We ran r2SCAN meta-GGA on Al1 Nb2 V4 Zn1 [P4/mmm] (metal: Al, role: anode) and found that its V_avg (vs. Al, lower cutoff 0.05 V) is 0.15 V, its gravimetric Al capacity (0.05 V lower cut-off) is 2836 mAh/g and its ΔV/V0 after Al uptake to a lower cutoff of 0.05 V is 202 %.
When Ge2 I2 Se1 [R-3m] is calculated with r2SCAN+rVV10, the V/N is 29.6 Å³/atom.
We ran r2SCAN meta-GGA on bismuth oxytelluride [I4/mmm] and found that its magnetization M is 0.00 μ_B/atom.
We ran r2SCAN meta-GGA on trisodium hexafluoroaluminate [Immm] and found that its V/N is 12.3 Å³/atom. When Na3AlF6 (P21/c) is measured, the volume is 11.74 Å³/atom (diffraction).